DFT results

Within optB88-vdW, LuNiC2 [Amm2] is found to have a near-Fermi-level density of states (DOS, window half-width ≈ 0.2 eV) of 0.276 states/eV per atom and a mean Fermi velocity ⟨v_F⟩ of 3.886 10⁵ m/s.
Within GGA-PBE, CaPd2Si2 [I4/mmm] (using the CaNi2Si2 cell parameters) is found to have a near-Fermi-level density of states (DOS, window half-width ≈ 0.2 eV) of 0.527 states/eV per atom.
Within GGA-PBEsol, BiScInN3 [I4mm] is found to have a near-Fermi-level density of states (DOS, window half-width ≈ 0.2 eV) of 0.101 states/eV per atom.
Within GGA-PBE, L11 PtCu [R-3m] (at 1.5 GPa) is found to have a near-Fermi-level density of states (DOS, window half-width ≈ 0.2 eV) of 0.428 states/eV per atom and a mean Fermi velocity ⟨v_F⟩ of 7.381 10⁵ m/s.
In experiments on In (I4/mmm) at ambient pressure, the plasma energy is 10.9 eV (unrestricted Drude plus two-Lorentz fit). Within GGA-PBE, In [I4/mmm] (at 1 GPa) is found to have a near-Fermi-level density of states (DOS, window half-width ≈ 0.2 eV) of 0.462 states/eV per atom, a mean Fermi velocity ⟨v_F⟩ of 14.61 10⁵ m/s, an unscreened plasma energy averaged over polarisation directions of 10.29 eV, an ω_p (basal plane) of 10.41 eV, a Drude ħω_p (c-axis component) of 10.04 eV and a (ρλ)_avg over directions of 7.306 10⁻¹⁶ Ω m².
Within PW91, ScN [Fm-3m] (using the TiN cell parameters) is found to have a near-Fermi-level density of states (DOS, window half-width ≈ 0.2 eV) of 0.039 states/eV per atom.
inverse perovskite Sc3AlN was studied in revPBE, where its near-Fermi-level density of states (DOS, window half-width ≈ 0.2 eV) equals 0.463 states/eV per atom.
AlB2-type TaB2 [P6/mmm] was studied in r²SCAN, where its near-Fermi-level density of states (DOS, window half-width ≈ 0.2 eV) equals 0.319 states/eV per atom, its mean Fermi velocity ⟨v_F⟩ equals 9.081 10⁵ m/s, its unscreened plasma energy averaged over polarisation directions equals 9.320 eV, its ω_p (basal plane) equals 9.210 eV, its Drude ħω_p (c-axis component) equals 9.536 eV and its (ρλ)_avg over directions equals 5.783 10⁻¹⁶ Ω m².
Within GGA-PBEsol, CsCl-type LaCd [Pm-3m] (at 2 GPa) is found to have a near-Fermi-level density of states (DOS, window half-width ≈ 0.2 eV) of 1.233 states/eV per atom, a mean Fermi velocity ⟨v_F⟩ of 3.504 10⁵ m/s, a Hill shear modulus of 18.67 GPa, a Young's modulus E in the Hill approximation of 50.64 GPa, an elastic modulus C11 of 65.87 GPa and an elastic modulus C12 of 55.20 GPa.
NbTaRuC [P-6m2] was studied in r2SCAN+SOC, where its near-Fermi-level density of states (DOS, window half-width ≈ 0.2 eV) equals 0.570 states/eV per atom.
LiPdAl2 [Fm-3m] was studied in LDA, where its near-Fermi-level density of states (DOS, window half-width ≈ 0.2 eV) equals 0.222 states/eV per atom and its mean Fermi velocity ⟨v_F⟩ equals 10.75 10⁵ m/s.
B1 ZrC (at 6 GPa) was studied in GGA-PBE, where its near-Fermi-level density of states (DOS, window half-width ≈ 0.2 eV) equals 0.152 states/eV per atom, its mean Fermi velocity ⟨v_F⟩ equals 5.617 10⁵ m/s, its unscreened plasma energy averaged over polarisation directions equals 3.183 eV and its (ρλ)_avg over directions equals 31.34 10⁻¹⁶ Ω m².
B1 CdTe was studied in r²SCAN, where its near-Fermi-level density of states (DOS, window half-width ≈ 0.2 eV) equals 0.335 states/eV per atom, its mean Fermi velocity ⟨v_F⟩ equals 5.189 10⁵ m/s and its energy relative to zinc blende equals 169.6 meV atom⁻¹.
Within PBE+SOC, diamond cubic Sn ((001) in-plane biaxial strain of -1.5%) is found to have a near-Fermi-level density of states (DOS, window half-width ≈ 0.2 eV) of 0.066 states/eV per atom.
Within GGA-PBEsol, TiHfC2 [I41/amd] is found to have a near-Fermi-level density of states (DOS, window half-width ≈ 0.2 eV) of 0.146 states/eV per atom, a Hill shear modulus of 182.4 GPa, a Young's modulus E in the Hill approximation of 441.2 GPa, an elastic modulus C11 of 531.6 GPa, an elastic modulus C12 of 109.2 GPa and an elastic modulus C13 of 114.9 GPa.
AgCuGe2 [P-3m1] (using the AgCuSn2 cell parameters) was studied in GGA-PBE, where its near-Fermi-level density of states (DOS, window half-width ≈ 0.2 eV) equals 0.390 states/eV per atom and its mean Fermi velocity ⟨v_F⟩ equals 8.072 10⁵ m/s.
Within BLYP, B2 CoAl [Pm-3m] ((111) in-plane biaxial strain of +0.75%) is found to have a near-Fermi-level density of states (DOS, window half-width ≈ 0.2 eV) of 0.492 states/eV per atom, a mean Fermi velocity ⟨v_F⟩ of 2.951 10⁵ m/s, an unscreened plasma energy averaged over polarisation directions of 3.917 eV, an ω_p (basal plane) of 3.908 eV, a Drude ħω_p (c-axis component) of 3.936 eV and a (ρλ)_avg over directions of 17.15 10⁻¹⁶ Ω m².
Within GGA-PBE, TaVN2 [P-6m2] is found to have a near-Fermi-level density of states (DOS, window half-width ≈ 0.2 eV) of 0.088 states/eV per atom.
Hf2Au [I4/mmm] was studied in GGA-PBEsol, where its near-Fermi-level density of states (DOS, window half-width ≈ 0.2 eV) equals 0.362 states/eV per atom, its mean Fermi velocity ⟨v_F⟩ equals 4.945 10⁵ m/s, its unscreened plasma energy averaged over polarisation directions equals 3.755 eV, its ω_p (basal plane) equals 3.856 eV, its Drude ħω_p (c-axis component) equals 3.545 eV and its (ρλ)_avg over directions equals 19.64 10⁻¹⁶ Ω m².
CrB-type NbB [Cmcm] was studied in RPBE, where its near-Fermi-level density of states (DOS, window half-width ≈ 0.2 eV) equals 0.245 states/eV per atom and its mean Fermi velocity ⟨v_F⟩ equals 5.757 10⁵ m/s.
Within r²SCAN, TaNbMoC2 [R3m] is found to have a near-Fermi-level density of states (DOS, window half-width ≈ 0.2 eV) of 0.496 states/eV per atom, a Hill shear modulus of 148.5 GPa, a Young's modulus E in the Hill approximation of 379.5 GPa, an elastic modulus C11 of 496.9 GPa, an elastic modulus C12 of 142.3 GPa and an elastic modulus C13 of 201.6 GPa.
Within GGA-PBEsol, D022 HfAl3 [I4/mmm] is found to have a near-Fermi-level density of states (DOS, window half-width ≈ 0.2 eV) of 0.319 states/eV per atom, a mean Fermi velocity ⟨v_F⟩ of 6.421 10⁵ m/s, an unscreened plasma energy averaged over polarisation directions of 4.828 eV, an ω_p (basal plane) of 4.939 eV, a Drude ħω_p (c-axis component) of 4.598 eV and a (ρλ)_avg over directions of 15.15 10⁻¹⁶ Ω m².
Sr2N [R-3m] was studied in r²SCAN, where its near-Fermi-level density of states (DOS, window half-width ≈ 0.2 eV) equals 0.287 states/eV per atom, its mean Fermi velocity ⟨v_F⟩ equals 5.192 10⁵ m/s, its unscreened plasma energy averaged over polarisation directions equals 2.612 eV, its ω_p (basal plane) equals 3.126 eV, its Drude ħω_p (c-axis component) equals 0.956 eV and its (ρλ)_avg over directions equals 37.39 10⁻¹⁶ Ω m².
TaGeSi [I4mm] was studied in revPBE, where its near-Fermi-level density of states (DOS, window half-width ≈ 0.2 eV) equals 0.272 states/eV per atom and its mean Fermi velocity ⟨v_F⟩ equals 7.787 10⁵ m/s.